Simulation summary

## low cristobalite (SiO₂), +2% biaxial strain in the (110) plane, other dimensions held
r²SCAN results
calculated direct band gap: 6.267 eV
experiment: unstrained SiO2 (P42/mnm): optical gap = 8.75 eV (single crystal, 290 K, optical absorption threshold)

## SrCa₃Hg₂Ge₂ (space group P-4m2)
r²SCAN results
mean atomic volume: 26.4 Å³ per atom

## PbMgSe₂ (space group R3m)
LDA results
calculated electronic band gap: 1.31 eV

## InTiAl₂Sb₄ (space group I-4)
HSE results
remark: doubtful
calculated electronic band gap: 1.02 eV

## Cd₃PbS₄ (space group Pm-3m)
r²SCAN results
E_f: -0.67 eV per atom

## AgZn₂Al (space group I-4m2)
GGA-PBEsol results
E_f: 0.00 eV per atom

## TiAu₅ (space group P-62m)
GGA-PBEsol results
E_f: -0.23 eV per atom

## Lu2Hf2O7 (space group C2/m)
r2SCAN+D3(BJ)-ATM results
mean atomic volume: 15.5 Å³ per atom